Computed values

MgCd3Ge8 [R-3m] by GGA-PBEsol => heat of formation 0.13 eV per atom
Cs$_{2}$Na$_{3}$LiP$_{2}$ [Pm, no. 6] by SG4 => heat of formation -0.26 eV per atom
La2O2Te [P-3m1] by HSE => heat of formation -3.08 eV per atom
MnCuAl$_{2}$ [P4/mmm, no. 123] by revTPSS => heat of formation -0.26 eV per atom
AgNb$_{2}$B$_{6}$ [P6/mmm, no. 191] by vdW-DF3-opt1 (remark: doubtful: it includes the strain energy of another functional's geometry) => heat of formation -0.23 eV per atom
YScZr [P3m1] by r²SCAN => heat of formation 0.10 eV per atom
K$_{3}$LaBr$_{6}$ [C2/m, no. 12] by r²SCAN => heat of formation -2.20 eV per atom
AgIn$_{2}$ [Fm$\bar{3}$m, no. 225] by DFT-LDA => heat of formation -0.07 eV per atom
CsKPb$_{2}$O$_{3}$ [C2, no. 5] by DFT-LDA => heat of formation -1.48 eV per atom
Ta$_{2}$MoSi$_{2}$ [P4/mbm, no. 127] by HSE => heat of formation -0.57 eV per atom
trinickel silicide (Ni$_{3}$Si) [P6$_{3}$/mmc, no. 194] by GGA-PBEsol => heat of formation -0.50 eV per atom [experimental value: Ni3Si (Pm-3m): formation enthalpy = -149 kJ/mol (298 K)]
AuCoS$_{2}$ [R$\bar{3}$m, no. 166] by SCAN+rVV10 => heat of formation -0.55 eV per atom
Sr2Ca2AsS2Cl [Imm2] by WC => heat of formation -2.08 eV per atom
LuSeCl [F$\bar{4}$3m, no. 216] by HSE => heat of formation -2.01 eV per atom
Ba$_{2}$Au [Amm2, no. 38] by HSE (remark: doubtful: it includes the strain energy of another functional's geometry) => heat of formation -0.46 eV per atom
Ti2AuNi3Al2 [P-4m2] by DFT-LDA => heat of formation -0.59 eV per atom
NiSnSb [Pmn2$_{1}$, no. 31] by HSE (remark: doubtful: it includes the strain energy of another functional's geometry) => heat of formation -0.21 eV per atom
Cs$_{2}$SI$_{4}$Br$_{2}$ [I4/mmm, no. 139] by r²SCAN => heat of formation -0.96 eV per atom
BaAgZnGa2 [I-4m2] by r²SCAN => heat of formation -0.35 eV per atom
Rb$_{2}$AuAgS$_{2}$ [C2/m, no. 12] by optB88-vdW => heat of formation -0.84 eV per atom
Ca$_{2}$SnS$_{3}$ [P$\bar{3}$m1, no. 164] by HSE => heat of formation -1.62 eV per atom
HfTiVSi$_{6}$ [Cm, no. 8] by PET-OMAD-S (machine-learned potential) (remark: doubtful: it relaxed to a cell whose proportions differ from the given one's by over 8%) => heat of formation -0.44 eV per atom
Sr$_{3}$Mg$_{2}$Cu$_{2}$As$_{4}$ [P$\bar{3}$m1, no. 164] by LAK (remark: doubtful: it includes the strain energy of another functional's geometry) => heat of formation -0.95 eV per atom
Sr$_{2}$Ca$_{2}$P$_{2}$S [I4/mmm, no. 139] by PET-OMat-S (machine-learned potential) => heat of formation -1.20 eV per atom
La2Pd4Pt3AuAg2 [Pm] by GGA-PBEsol => heat of formation -0.60 eV per atom
Au6Sb3TeSe2 [Cm] by GGA-PBEsol => heat of formation -0.04 eV per atom
BiAlO$_{2}$S [P4mm, no. 99] by DFT-LDA => heat of formation -1.82 eV per atom
MgZr$_{4}$Ag [P4/mmm, no. 123] by SevenNet-l3i5 (machine-learned potential) => heat of formation -0.05 eV per atom
AuNbF$_{6}$ [Fm$\bar{3}$m, no. 225] by GGA-PBEsol => heat of formation -2.35 eV per atom
Li$_{2}$Al$_{2}$SSe$_{3}$ [C2, no. 5] by MACE-MPA-0 (machine-learned potential) => heat of formation -1.14 eV per atom
AgTlTe [Cmcm, no. 63] by r²SCAN => heat of formation -0.25 eV per atom [experimental value: AgTlTe (Pnma): formation enthalpy = -64 kJ/mol, or -0.22 eV per atom (at 298 K, by electromotive force measurements)]
K$_{5}$PS [P4/mmm, no. 123] by HSE => heat of formation -0.58 eV per atom